Ba$_2$GdInTe$_5$ (space group Cmc2$_1$) / r²SCAN0 / volume per atom: 37.2 A^3/atom [experiment: volume = 35.32 Å³/atom (153 K, diffraction)]
rock salt CaSe / PET-OMAD, Reuss's bound at 300 K, on a structure that the potential relaxed and DFT didn't / bulk modulus: 48 GPa [experiment: bulk modulus = 51 GPa (equation of state)]
ilmenite BiNaO$_3$ (space group R$\bar{3}$) / r²SCAN, corrected for spin-orbit coupling / ΔE$_f$: -1.19 eV per atom
Rb2In2(Te4O10)(TeO3)2 (space group P-1) / BEEF-vdW / theoretical minimum vertical gap between the valence and conduction bands: 3.12 eV
alpha-Sm (space group R-3m) / revPBE+D3 (remark: 4f moments left out) / spin moment per Sm atom: 0.00 μB [experiment: ordered moment = 0.1 μB (rhombohedral, for Sm)]
scheelite F$_4$LiY / r²SCAN+D4 (remark: without LO-TO splitting) / top zone-centre optical mode: 481 cm^-1 [experiment: highest zone-centre phonon = 447 cm⁻¹ (Raman)]
β-brass (CuZn) / GGA-PBE / longitudinal velocity of sound: 4.40 km/s / transverse speed of sound: 2.00 km/s / θ$_{Debye}$: 247 K [experiment: Debye temperature = 299 K]
tetragonal BaO$_4$W, r²SCAN-relaxed geometry / LC-ωPBE / theoretical minimum vertical gap between the valence and conduction bands: 12.05 eV
Heusler-type Mn$_3$Si / r²SCANh / lattice parameter along the a axis: 6.066 angstrom [experiment: a = 5.722 Å (DO3)]
BaF$_4$Zn (space group Cmc2$_1$) / r²SCAN+rVV10 / static dielectric constant: 11.4
tetragonal MoO$_4$Sr / PBE0 (remark: of the electrons alone, at long wavelengths) / index of refraction: 1.81 / linear birefringence: 0.00113 [experiment: refractive index = 1.91 (at 589 nm)]
rock salt SrTe (space group Fm$\bar{3}$m), geometry optimized at the r²SCAN+rVV10 level / HSE / theoretical band gap: 2.44 eV [experiment: smallest direct gap = 3.6 eV (optical spectroscopy)]
LaAl (space group Cmcm) / AM05 / lattice parameter along the a axis: 9.367 angstrom / lattice parameter b: 7.686 angstrom / unit cell dimension c: 5.662 angstrom
defect stannite HgIn$_2$Te$_4$, geometry optimized at the r²SCAN+rVV10 level / HSE06, changed by as much as spin-orbit coupling changes the semilocal one / theoretical band gap: 0.94 eV [experiment: band gap = 0.9 eV (defect stannite, single crystal, 300 K, direct, E perpendicular to c, electroreflectance)]
K3CdB5O10 (space group P21/c) / HSEsol (remark: it relaxed far from the starting structure) / theoretical band gap: 5.48 eV
LuNaS$_2$ (space group R$\bar{3}$m), r²SCAN-relaxed geometry / HSE06 with spin-orbit coupling / theoretical minimum vertical gap between the valence and conduction bands: 4.28 eV
C15 HfV2 (space group Fd-3m) / PBE+D3 / lattice parameter along the a axis: 7.218 angstrom [experiment: a = 7.412 Å (diffraction)]
YGa2 (space group P6/mmm) / rev-vdW-DF2 / ΔE$_f$: -0.69 eV per atom [experiment: formation enthalpy = -204.3 kJ/mol (powder, high-temperature direct synthesis calorimetry)]
2-MnP4 (space group P-1) / BLYP / ΔE$_f$: -0.24 eV per atom
red bronze KMo$_3$O$_9$ / revTPSS / ΔE$_f$: -1.95 eV per atom
Cs5P5Se12 (space group P-4) / PBE+D3 / theoretical band gap: 1.36 eV [experiment: optical gap = 2.17 eV (approximate, absorption edge)]
CsHgSe$_3$Y (space group Cmcm), geometry optimized at the r²SCAN+rVV10 level / G0W0 from r²SCAN / theoretical minimum vertical gap between the valence and conduction bands: 2.88 eV [experiment: band gap = 2.54 eV (single crystal, (001) face, single-crystal optical absorption)]
LiNbO3-type LiO$_3$Ta / revPBE+D3 / longitudinal velocity of sound: 5.77 km/s / transverse speed of sound: 3.43 km/s / θ$_{Debye}$: 515 K [experiment: longitudinal speed of sound = 6.19 km/s (acoustic velocity for backward Brillouin scattering), transverse speed of sound = 3.514 km/s (trigonal, 298 K, Hill average of single-crystal elastic constants), Debye temperature = 452 K (single crystal, diffraction)]
Ba$_2$O$_7$Si$_2$Zn (space group C2/c) / RPBE / ΔE$_f$: -2.60 eV per atom